HSE06 gives S substituting for N (site 1 of 5) in InAl5N5As (P3m1) (1 in 15) a N(E) within ~0.4 eV of E_F of 0.098 states/eV per atom.

r²SCAN predicts that the (0 0 1) surface plane of CuBiO3 (P21/c) (slab thickness = 16.7 Å) has a calculated bandgap energy of 0.72 eV.

HSE06+D3(BJ) predicts that Bi2IBr5 (P1) has a hole eff. mass (directional harmonic avg.) of 1.477 m_0, a Hill shear modulus of 6.84 GPa, a Young's modulus E in the Hill approximation of 17.59 GPa, a maximum zone-centre phonon frequency ω_max of the modelled cell of 167.6 cm⁻¹, a ΔH_mix relative to BiBr3 (R-3) and BiI3 (R-3) of 3.625 meV/atom and a Poisson's ratio (Hill) of 0.285.

DD-RSH-CAM predicts that a C atom occupying a Ge lattice site (site 1 of 2) in GeSe2 (Fdd2) (1 out of 12) has a calculated largest energy gap near the Fermi level of 2.715 eV and a calculated E_LUMO − E_HOMO of 2.715 eV. Experimentally, undoped GeSe2 (P21/c) has a band gap of 2.74 eV (at an unstated temperature).

PBEsol predicts that a Gd atom occupying a Cd lattice site in cubic CdTe (F-43m) (1 out of 16) has a cell parameter a of 6.537 angstrom, an average distance from the impurity site to the 4 nearest atoms of 3.001 angstrom and a lattice volume change on a per-atom basis of 2.246 %.

rev-vdW-DF2 gives La2ScPd4Sb3 (C222) a N(E) within ~0.4 eV of E_F of 0.514 states/eV per atom.

r²SCAN gives Ir2CoZn (Cm) a N(E) within ~0.4 eV of E_F of 0.734 states/eV per atom, a spin polarization near E_F of -40.60 % and a maximum atom-resolved spin moment of 2.105 μB.

PBEsol gives the (10-10) surface of K2AgVCl6 (P-3m1) (5.9 Å film) an E_vac − E_F of 4.46 eV.

N12 predicts that a Ga atom occupying a Cd lattice site in Mg2CdZnS4 (I-42m) (1 out of 4) (remark: doubtful: it includes the strain energy of another functional's geometry) has a ΔE_sub of 1.04 eV.

PBEsol gives W substituting for Ti (14-fold site) in Ti2Ni2Cu2InAl (P-4m2) (1 in 8) a ΔE_sub of 1.91 eV.

SCAN0 gives a neutral Te vacancy (site 7 of 7) in ScGeSb3Te7 (P3m1) (36-atom cell) (remark: doubtful) a calculated largest energy gap near the Fermi level of 0.383 eV, a calculated E_LUMO − E_HOMO of 0.000 eV, a total spin moment per cell of 0.500 μB and a maximum atom-resolved spin moment of 0.084 μB.

HSE06 gives the (110) surface of HfTaC2 (P4/nmm) (4.5 Å film) a N(E) within ~0.2 eV of E_F of 0.236 states/eV per atom.

TASK gives CsRb2Na15As6 (P31m) a m_e* of 0.23 m_0.

HSE12s predicts that the (0 0 1) surface plane of Au6Ag5Cu (Immm) (slab thickness = 18.2 Å) has an E_vac − E_F of 4.49 eV.

HSE06 gives the (1 0 0) surface plane of MgPdGa (I4mm) (slab thickness = 8.1 Å) an E_vac − E_F of 3.80 eV.

optPBE-vdW gives a neutral vacant Cr site in TiTaCr4 (F-43m) (24-atom supercell, referenced to the pure elements) (remark: doubtful: it includes the strain energy of another functional's geometry) a ΔE_f of 2.85 eV.

optB88-vdW gives the (0001) surface plane of Hf2Se (P63/mmc) (slab thickness = 12.2 Å) a N(E) within ~0.2 eV of E_F of 1.302 states/eV per atom.

PBEsol predicts that the (1 1 0) surface plane of xenotime HoPO4 (slab thickness = 4.9 Å) has a surface energy γ of 0.74 J m⁻².

HSE06 gives CaNi3PdGa6 (Amm2) a formation energy of -0.50 eV atom⁻¹.

r²SCAN gives neutral antisite Sr on the Ac sublattice in SrAc2S2H4 (I4/mmm) (45-atom supercell, referenced to the pure elements) (remark: doubtful) a ΔE_f of 2.55 eV.

HSE06 gives the (11-20) surface plane of BaMgPdAl (R3m) (slab thickness = 4.5 Å) a calculated bandgap energy of 0.00 eV.

TASK predicts that a nanosheet of RhTeCl (C2/m) (2 monolayers) has a calculated bandgap energy of 1.37 eV. In experiments on bulk RhTeCl (C2/m), the band gap is 0.7 eV (295 K, transmission EELS excitation onset).

PBEsol gives the (10-10) surface plane of Na3As-type Na3P (slab thickness = 4.3 Å) an ionization energy of 2.27 eV.

PBEsol predicts that Fe13Ga3 (Amm2) has a N(E) within ~0.4 eV of E_F of 0.895 states/eV per atom, a spin polarization near E_F of -16.42 % and a maximum atom-resolved spin moment of 2.395 μB.

BEEF-vdW gives an Au atom occupying a Pt lattice site (site 3 of 3) in Sr2CaPt4Ga3 (C222) (1 out of 12) a N(E) within ~0.4 eV of E_F of 0.491 states/eV per atom.

PBEsol gives the (10-10) surface of Fe2CoNi3 (P-3m1) (8.5 Å film) a N(E) within ~0.2 eV of E_F of 1.108 states/eV per atom, a spin polarization near E_F of -68.56 % and a maximum atom-resolved spin moment of 2.858 μB.

HISS predicts that the (0 1 0) surface plane of CdHg4ZnS6 (Cm) (slab thickness = 6.1 Å) has an ionization energy of 6.56 eV.

HISS gives a P atom occupying a Se lattice site (site 2 of 5) in a sheet of W2Mo3Se10 (1 out of 20) an ionization energy of 5.69 eV.

LDA gives a nanosheet of In3Ga3Se4Te2 (Cm) (1 ML) (remark: doubtful) an ionization energy of 5.54 eV.

HSE06 predicts that the (100) surface of Rb2PdP2 (Cmcm) (13.0 Å film) has a calculated min. direct gap of 1.016 eV.

HISS gives a nanosheet of MnPdO4 (C2/m) (2 monolayers) (remark: not the ground state) a m_e* of 0.72 m_0.

HSE06 gives Na3PS4 (Pmn21) a formation energy of -0.94 eV atom⁻¹.